Calculated properties

| compound | symmetry | system | method | remark | result | measured |
|---|---|---|---|---|---|---|
| tetragonal Sn3MgO4 | P4mm, tetragonal | at 1.5 GPa | rev-vdW-DF2 | - | relative volume variation -6.077 % | - |
| L12 Ni3Pt | - | - | PBE | - | mean atomic volume 12.2 Å³/atom | - |
| cubic ZrRbCsI6 | F-43m, cubic | - | PBEsol | - | formation energy per atom -1.44 eV/atom | - |
| monoclinic NiCo2RuSi8 | P2/m, monoclinic | -1% biaxial strain in the (001) plane | PBEsol | - | longest Co–neighbour distance in the first coordination sphere 2.319 Å; perpendicular strain ε⊥ along the (001) normal 1.064 % | - |
| Ta2NiTe5 | - | sheet | PBEsol | - | formation energy per atom -0.32 eV/atom | - |
| trigonal Mo2Fe | P-3m1, trigonal | P-3m1 order with 42% unlike pairs | PBEsol | - | net magnetization 0.70 μ_B/atom | - |
| tetragonal SnHfPb2O6 | I4mm, tetragonal | - | PBEsol | - | me* 0.32 m₀ | - |
| Cr3Te4 | C2/m | spins ferromagnetic | PBEsol | - | net magnetization 1.38 μ_B/atom | Cr3Te4 (monoclinic, C2/m): saturation moment per atom 0.986 μB |
| GeSi3O8 | C2 | +1% biaxial strain in the (100) plane | LDA | - | mean atomic volume 14.0 Å³/atom | - |
| rock-salt RbBr | Fm-3m | +2% biaxial strain in the (001) plane | PBEsol | - | mean atomic volume 41.6 Å³/atom | unstrained RbBr (Fm-3m): volume 40.65 Å³/atom (diffraction) |
| double perovskite CaBa2TeO6 | - | at 12 GPa | r²SCAN+SOC | - | me* 0.52 m₀ | - |
| tetragonal PbGe | I-4m2, tetragonal | - | MACE-MPA-0 (machine-learned potential) | - | mean atomic volume 26.2 Å³/atom | - |
| WAs2 | C2/m | -0.8% biaxial strain in the (010) plane | PBE | - | unit-cell parameter a 9.093 Å; unit-cell parameter b 3.371 Å; unit-cell edge length c 7.681 Å; D_calc 10.78 g/cc; average nearest-neighbor distance 2.555 Å; minimum first-shell distance around As 2.450 Å | WAs2 (C2/m): a = 9.085, b = 3.318, c = 7.69 Å (powder, X-ray diffraction, on the paper's own axes) |
| trigonal VHfSe4 | P-3m1, trigonal | +1% biaxial strain in the (0001) plane | PBE | - | D(E) averaged from about 0.4 eV below to about 0.4 eV above EF 0.455 states/eV per atom; spin polarization near the Fermi level 67.16 %; largest on-site spin moment 1.604 Bohr magnetons | - |
| tetragonal ordered Cd0.5Zn0.5Te | P-4m2, tetragonal | - | PBE | - | lowest zone-centre optic mode frequency (negative when imaginary) 40.57 cm⁻¹ | - |
| MnFe2Pd3 | P2/m | - | PET-OMat-S (machine-learned potential) | without LO-TO splitting | highest phonon wavenumber at q = 0 (without LO–TO splitting) 234 cm⁻¹ | - |
| cubic NiFe | Pm-3m, cubic | - | PBEsol | - | D(E) averaged from about 0.2 eV below to about 0.2 eV above EF 1.570 states/eV per atom; avg. Fermi velocity vF 2.430 10⁵ m/s; spin polarization near the Fermi level -81.56 %; largest on-site spin moment 2.742 Bohr magnetons | Fe0.5Ni0.5 (alloy, Fm-3m): ordered moment 2.6 μB (for Fe, neutron diffraction and magnetometry) |
| trigonal Ga8N5P3 | P3m1, trigonal | - | PBE | - | formation energy per atom -0.22 eV/atom | - |
| trigonal ordered In0.5Al0.5N | P3m1, trigonal | +2.25% uniaxial strain along [1-100] | GW (G0W0@PBE) | - | calculated direct gap Eg,dir 1.749 eV | In0.5Al0.5N (alloy, wurtzite, P63mc): optical gap 2.56 eV (film, sputtered on sapphire, degenerate n-type 10^20-10^21 cm-3, Burstein-Moss shifted) |
| cubic CoMoSi | F-43m, cubic | on the lattice of HfCoSi | PBEsol | - | average nearest-neighbor distance 2.476 Å; average nearest-neighbor distance at the 4-coordinate Mo site 2.476 Å | - |
| trigonal ordered Mg0.25Cd0.5Zn0.25Te | P3m1, trigonal | - | MACE-MPA-0+D3(BJ) (machine-learned potential) | - | mean atomic volume 33.0 Å³/atom | - |
| cubic spinel In2CdO4 | - | +1.5% uniaxial strain along [110], other dimensions held | CHGNet 0.3.0 (machine-learned potential) | - | E_strained − E_unstrained 1.570 meV per atom; σ_uniaxial (tensile > 0) 2.276 GPa | - |
| hexagonal GaS | P-6m2, hexagonal | -1.5% biaxial strain in the (0001) plane | GW (G0W0@PBE) | - | calculated Eg 2.47 eV | unstrained GaS (phase not stated): band gap 2.5 eV (indirect, bulk) |
| GaN | - | - | GW (G0W0@PBE) | - | calculated direct gap Eg,dir 2.742 eV | band gap 3.34 eV |
| TaOBrI | - | atomically thin sheet | r²SCAN | - | valence band maximum below the vacuum level 5.33 eV | - |
| CoCl2 | - | atomically thin sheet | HSE06 | - | largest on-site spin moment 2.648 Bohr magnetons | - |
| monoclinic ordered Sn0.25Ge0.5Si0.25 | Cm, monoclinic | -3% uniaxial strain along [100] | PBE | - | E_strained − E_unstrained 7.750 meV per atom; σ_uniaxial (tensile > 0) -3.221 GPa | - |
| cubic Pd | Fd-3m, cubic | - | PBE | - | bulk modulus 149 GPa | Pd (Fm-3m): bulk modulus 189 GPa (isothermal) |
| HgCd3S2Se2 | P3m1 | - | PBE | - | calculated direct gap Eg,dir 0.259 eV | - |
| hcp Cd | - | at 4 GPa | SCAN | - | mean atomic volume 20.0 Å³/atom | Cd (P63/mmc) at ambient pressure: volume 21.59 Å³/atom (diffraction) |
| tetragonal ordered Mg0.5Zn0.5O | P-4m2, tetragonal | +1.2% biaxial strain in the (001) plane | MACE-MPA-0 (machine-learned potential) | - | mean atomic volume 12.3 Å³/atom | - |
| ferruccite (NaBF4) | - | +3.6% shear strain between [010] and [001] | r²SCAN | doubtful | direction-averaged hole mass mh (harmonic mean) 6.111 m₀ | - |